Calculations on SnSi3 (space group P-3m1) (at 6 GPa) with HSE06 yield a calculated band gap of 0.34 eV. Calculations on Li4BaP2 (space group R-3m) with r²SCANh yield a calculated band gap of 1.53 eV. Calculations on tetragonal lutetium oxyiodide (LuOI) (space group P4/nmm) with HSE06+D3(BJ) yield a calculated band gap of 4.24 eV. Calculations on orthorhombic Sc2ZrN3 (scandium zirconium nitride) (space group Immm) with HSE12s yield a calculated band gap of 0.00 eV. Calculations on rhombohedral As6In7P (space group R3m) with HSE06 yield a calculated band gap of 0.47 eV. With HSE06, we obtain for TiMo2Si2C5 (space group R3m) (+2% biaxial strain in the (0001) plane, other dimensions held) a calculated band gap of 0.00 eV. Calculations on cubic ZrV3C4 (zirconium vanadium carbide) (space group Pm-3m) (in the TaV3C4 lattice) with r²SCAN-L yield a calculated band gap of 0.00 eV. With HSE06, we obtain for tetragonal As2NbSi2Zr (space group P4mm) (in the TiNbSi2As2 lattice) a calculated band gap of 0.00 eV. Calculations on tetragonal Ag2AsLiSe4 (space group I-4) with HSE06 yield a calculated band gap of 1.43 eV. With HSE06, we obtain for tetragonal Pb4CdTe5 (lead cadmium telluride) (space group I4/mmm) a calculated band gap of 0.66 eV. Calculations on rhombohedral intermetallic CuSn2 (space group R-3m) (in the AuSn2 lattice) with HSE06 yield a calculated band gap of 0.00 eV. With HSE12s, we obtain for monoclinic OS3Si2 (space group C2) a calculated band gap of 4.58 eV. In experiments on ZrO2 (P21/c), the band gap is 5.3 eV. Calculations on anatase-type zirconium oxide with AM05 yield a calculated band gap of 3.88 eV. With DD-r²SCANH, we obtain for RbMgCuSe2 (space group Cmme) a calculated band gap of 4.11 eV. Calculations on tetragonal Ag2KPSe4 (space group I-42m) with r²SCAN+D4 yield a calculated band gap of 0.72 eV. With optB86b-vdW, we obtain for cubic intermetallic TiNiCuAl (space group F-43m) a calculated band gap of 0.00 eV.